Calculated properties

Compound & Space group & Case & Theory & Volume [A^3/atom] & lab value \\
\hline
wulfenite (PbMoO$_{4}$) & - & - & PET-OMAD-S (machine-learned potential) & 14.7 & volume = 14.90 Å³/atom (diffraction) \\
rhombohedral Al$_{4}$C$_{3}$ & - & - & r²SCAN+D3(BJ) & 11.3 & volume = 11.42 Å³/atom (diffraction) \\
CaCN$_{2}$ & R$\bar{3}$m & (0001) biaxial strain, ε = +1.5% & PET-MAD-S 1.6 (machine-learned potential) & 15.0 & unstrained CaCN2 (R-3m): volume = 14.54 Å³/atom (diffraction) \\
rock-salt LiBr & Fm-3m & - & PET-OMAD-S (machine-learned potential) & 19.8 & volume = 20.81 Å³/atom (diffraction) \\
B$_{2}$PSb & P$\bar{4}$m2 & under 4 GPa & LDA & 13.7 & - \\
rock salt ScSb & - & under 1.5 GPa & LDA & 23.1 & ScSb (Fm-3m) at ambient pressure: volume = 25.05 Å³/atom (diffraction) \\
BaCd$_{2}$As$_{2}$ & C2/m & - & PBEsol & 26.8 & - \\
Li$_{2}$IrGa & F$\bar{4}$3m & - & PBEsol & 13.0 & Li2IrGa (Fm-3m): volume = 13.77 Å³/atom (diffraction) \\
AgIn & P-3m1 & - & r2SCAN & 21.2 & - \\
Al2PAs & P-4m2 & +2% biaxial strain in the (001) plane & PBE+D3(BJ) & 21.9 & - \\
zinc blende InP & - & - & PET-OMat-S (machine-learned potential) & 26.5 & volume = 25.03 Å³/atom (diffraction) \\
CuAu-ordered Ga$_{0.5}$Al$_{0.5}$As & - & - & PET-OMat-S (machine-learned potential) & 23.7 & - \\
NiAs-type NiTe & - & - & PBE & 18.5 & volume = 18.15 Å³/atom (diffraction) \\
galena (PbS) & - & - & r²SCAN+rVV10 & 26.1 & volume = 25.86 Å³/atom (120 K, diffraction) \\
AgCu$_{2}$Ge & Fm$\bar{3}$m & - & MS2 & 13.9 & - \\
TiSiC$_{2}$ & P3m1 & +2% uniaxial deformation along [0001] & LDA & 11.3 & - \\